| Compound | Symmetry | observed | Method | Remark | Result |
|---|---|---|---|---|---|
| CrTi₂O₆ | C2/c | - | PBE | - | maximum atomic magnetic moment μ_max 1.65 Bohr magnetons; saturation magnetic polarisation Js 0.23 T; absolute spin polarisation at the Fermi level 100 %; energy of the lowest non-ferromagnetic order relative to the ferromagnetic state 2 meV per magnetic atom |
| Mn₄RhSb₄ | P6₃/mmc | - | r2SCAN | - | maximum atomic magnetic moment μ_max 4.08 Bohr magnetons; saturation magnetic polarisation Js 1.00 T; absolute spin polarisation at the Fermi level 8 %; energy of the lowest non-ferromagnetic order relative to the ferromagnetic state 69 meV per magnetic atom |
| MgMn₅As₄ | Aea2 | - | r2SCAN | - | maximum atomic magnetic moment μ_max 4.19 Bohr magnetons; saturation magnetic polarisation Js 0.00 T; energy of the lowest non-ferromagnetic order relative to the ferromagnetic state -398 meV per magnetic atom |
| chromium(IV) oxide | C2/m | CrO2 (P42/mnm): saturation magnetisation = 0.647 T (298 K) | r²SCAN+U | - | maximum atomic magnetic moment μ_max 1.99 Bohr magnetons; saturation magnetic polarisation Js 0.78 T; absolute spin polarisation at the Fermi level 100 %; energy of the lowest non-ferromagnetic order relative to the ferromagnetic state 35 meV per magnetic atom |
| Ca2Y2Fe3O9 | P1 | - | r2SCAN | - | maximum atomic magnetic moment μ_max 3.73 Bohr magnetons; saturation magnetic polarisation Js 0.00 T; energy of the lowest non-ferromagnetic order relative to the ferromagnetic state -5 meV per magnetic atom |
| Hg2MnI6 | C2/m | - | r²SCAN+U+rVV10 | the magnetic order is undecided | maximum atomic magnetic moment μ_max 4.66 Bohr magnetons; saturation magnetic polarisation Js 0.18 T; energy of the lowest non-ferromagnetic order relative to the ferromagnetic state 0.0 meV per magnetic atom |
| Ag3Ni2F7 | Imm2 | - | r²SCAN+U | - | maximum atomic magnetic moment μ_max 1.74 Bohr magnetons; saturation magnetic polarisation Js 0.00 T; energy of the lowest non-ferromagnetic order relative to the ferromagnetic state -6 meV per magnetic atom |
| Nb₃Co₅B₂ | P4/mbm | - | r2SCAN | - | maximum atomic magnetic moment μ_max 1.21 Bohr magnetons; saturation magnetic polarisation Js 0.60 T; absolute spin polarisation at the Fermi level 77 % |
| cesium manganese triiodide | P6₃/mmc | ordered moment = 3.7 μB (powder, for Mn, neutron diffraction) | r²SCAN+rVV10 | - | maximum atomic magnetic moment μ_max 4.51 Bohr magnetons; saturation magnetic polarisation Js 0.00 T; energy of the lowest non-ferromagnetic order relative to the ferromagnetic state -35 meV per magnetic atom |
| KFeCl₃ | Pnma | ordered moment = 4.1 μB (for Fe, 4.2 K, neutron diffraction) | r²SCAN+U | the magnetic order is undecided | maximum atomic magnetic moment μ_max 3.57 Bohr magnetons; saturation magnetic polarisation Js 0.00 T; energy of the lowest non-ferromagnetic order relative to the ferromagnetic state 0.0 meV per magnetic atom |
| Fe2GeO4 | Fd-3m | ordered moment = 3 μB (for Fe, give or take 0.1, in a non-coplanar order with six propagation vectors, by neutron diffraction, on a single crystal) | PBE | - | maximum atomic magnetic moment μ_max 3.41 Bohr magnetons; saturation magnetic polarisation Js 1.24 T; absolute spin polarisation at the Fermi level 99 %; energy of the lowest non-ferromagnetic order relative to the ferromagnetic state 32 meV per magnetic atom |
| Ca2FeO3Cl | P4/nmm | ordered moment = 3.89 μB (for Fe, 4 K, neutron powder diffraction) | PBE | - | maximum atomic magnetic moment μ_max 3.27 Bohr magnetons; saturation magnetic polarisation Js 0.00 T; energy of the lowest non-ferromagnetic order relative to the ferromagnetic state -259 meV per magnetic atom |
| MoKrI₃ | Pmma | - | r²SCAN+rVV10 | - | maximum atomic magnetic moment μ_max 2.12 Bohr magnetons; saturation magnetic polarisation Js 0.00 T; energy of the lowest non-ferromagnetic order relative to the ferromagnetic state -178 meV per magnetic atom |
| Cs₂CuFeF₆ | Fm3̄m | - | r²SCAN+U | - | maximum atomic magnetic moment μ_max 4.03 Bohr magnetons; saturation magnetic polarisation Js 0.00 T; energy of the lowest non-ferromagnetic order relative to the ferromagnetic state -9 meV per magnetic atom |
| ZrMn2Si2 | I4/mmm | - | r2SCAN | - | maximum atomic magnetic moment μ_max 2.33 Bohr magnetons; saturation magnetic polarisation Js 0.72 T; absolute spin polarisation at the Fermi level 14 %; energy of the lowest non-ferromagnetic order relative to the ferromagnetic state 20 meV per magnetic atom |
| Gd2MoO6 | P-1 | - | PBE | - | maximum atomic magnetic moment μ_max 6.78 Bohr magnetons; saturation magnetic polarisation Js 0.00 T; energy of the lowest non-ferromagnetic order relative to the ferromagnetic state -3 meV per magnetic atom |